Computed values

At the DFT (PBEsol) level, L12 CrPt3 (-3% biaxial strain in the (110) plane) shows an orbital magnetic moment μL of the most magnetic species of 0.110 μ_B, a strain energy per atom of 36.57 meV/atom and a ⟨σ∥⟩ (tension positive) of -13.09 GPa.
At the DFT (PBEsol) level, monoclinic WO3 in P21/c (+0.5% biaxial strain in the (010) plane) shows a strain energy per atom of 0.344 meV/atom and a ⟨σ∥⟩ (tension positive) of 0.886 GPa.
According to HSE06 hybrid DFT, CrNiSi in Pnma (spins up-up-down-down) has a maximum site-projected spin moment of 3.057 μ_B.
According to HISS, Ca3BeN2O in P4/mmm has a Debye characteristic temperature from elastic data of 577.8 K.
At the DFT (PBEsol) level, UNiC2 in P4/nmm shows a magnetic moment per atom of 0.13 μB per atom.
According to r2SCAN meta-GGA, SrMnWO6 in P312 has a Debye characteristic temperature from elastic data of 409.1 K.
At the r2SCAN meta-GGA level, LaCrSe3 in R-3 shows a mean atomic volume of 23.5 A^3/atom.
According to r2SCAN meta-GGA, LuCuCoP2 in I-4m2 has a N(E) within ~0.2 eV of EF of 0.291 states/eV per atom.
At the DFT-LDA level, PbH3Cl in Cmc21 (at 1 GPa) shows an effective mass of electrons of 0.35 m₀.
According to rVV10, C24H12Cl4N4O2S8 in P-1 (at 0.5 GPa) has a mean atomic volume of 12.4 A^3/atom. Experiment gives C24H12Cl4N4O2S8 (P-1) at ambient pressure a volume of 13.26 Å³/atom (293 K, diffraction).
According to MS2, a 2D sheet of Au2BrI (remark: doubtful) has an ionization potential of 6.11 eV.
According to SevenNet-l3i5 (machine-learned potential), La2SbO2 in I4/mmm has an E_form of -2.73 eV/atom.